Calculated properties

Task: estimate the PBE result for MgZn3O4 (Pmm2) (+1.6% uniaxial strain along [100]).
Answer: lattice constant a 3.326 Å, lattice constant b 6.545 Å, lattice constant c 4.536 Å, density 4.784 g/cm³, mean distance to the nearest neighbour 1.996 Å and shortest distance from Zn to its first shell of neighbours 1.998 Å

Task: estimate the PBE+D3(BJ) result for AlCl3 (C2/m) (-0.75% biaxial strain in the (001) plane).
Answer: lattice constant a 5.899 Å, lattice constant b 10.21 Å, lattice constant c 6.198 Å, density 2.495 g/cm³, mean distance to the nearest neighbour 2.327 Å and shortest distance from Cl to its first shell of neighbours 2.326 Å
Experiment gives AlCl3 (C2/m) a = 5.914, b = 10.234, c = 6.148 Å (diffraction structure refinement, on the paper's own axes). Experiment gives unstrained AlCl3 (C2/m) a density of 2.47 g/cm³ (298 K).

Q: What does PBE+U give for orthorhombic PtFeSn<sub>2</sub>O<sub>6</sub> (Cmmm, orthorhombic)?
A: The magnetic moment is 0.40 μB per atom.

Q: What does HSE06@PBE give for orthorhombic CdZnGeO<sub>4</sub> (Imma, orthorhombic) (keeping the CdZnSiO<sub>4</sub> lattice)?
A: The computed smallest direct gap is 2.325 eV.

Task: estimate the PET-MAD-S 1.6 (machine-learned potential) result for Hg5S4Se (I-4m2).
Answer: lowest optical phonon at the zone centre (negative if imaginary) 18.81 cm⁻¹

Q: What does PBE give for rhombohedral ordered Sn<sub>0.2</sub>Si<sub>0.8</sub>C (R3m, rhombohedral) (P = 12 GPa)?
A: The volume is 11.0 Å³ per atom.

Q: What does PBE give for orthorhombic MnFePd<sub>3</sub>Ni<sub>3</sub> (Amm2, orthorhombic) (under uniaxial strain of +1.5% in the [010] direction)?
A: The magnetic moment is 1.20 μB per atom.

Task: estimate the PBEsol result for cubic ordered Ga<sub>0.25</sub>Al<sub>0.75</sub>N (P-43m, cubic) (P = 4 GPa).
Answer: computed smallest direct gap 3.330 eV
When Ga0.25Al0.75N (alloy, wurtzite, P63mc) is measured, the band gap is 5.25 eV (film, 300 K, deep-UV photoluminescence).

Task: estimate the SevenNet-0 (machine-learned potential) result for tetragonal CoPd<sub>6</sub>Si (P4/mmm, tetragonal).
Answer: volume 14.7 Å³ per atom

Q: What does PET-OMat-S (machine-learned potential) give for tetragonal Ti<sub>2</sub>PtCu (P4/mmm, tetragonal) (remark: without LO-TO splitting)?
A: The highest zone-center phonon is 278 cm⁻¹.

Task: estimate the LDA result for trigonal ordered In<sub>0.5</sub>Al<sub>0.5</sub>As<sub>0.5</sub>Sb<sub>0.5</sub> (P3m1, trigonal).
Answer: lowest optical phonon at the zone centre (negative if imaginary) 38.15 cm⁻¹

Q: What does WC give for Cd2Zn3S4Se (R3m)?
A: The electron effective mass is 0.14 electron masses.

Q: What does rev-vdW-DF2 give for hexagonal PbInNH<sub>2</sub> (P-6m2, hexagonal)?
A: The formation energy is 0.57 eV per atom.

Task: estimate the rev-vdW-DF2 result for hexagonal Al<sub>2</sub>SbCl (P-6m2, hexagonal).
Answer: density of states within about 0.2 eV of the Fermi level 0.267 states/eV per atom

Task: estimate the LDA result for 6H-SiC (P63mc) (started as P63mc (form 2)).
Answer: volume 10.2 Å³ per atom
Experimentally, it has a volume of 10.36 Å³/atom (6-layer polytype, diffraction).

Task: estimate the PBEsol result for cubic CsCl (F-43m, cubic).
Answer: mean electronic relative permittivity 2.025
As measured, CsCl (phase not stated) has an electronic permittivity of 2.6 (from n squared).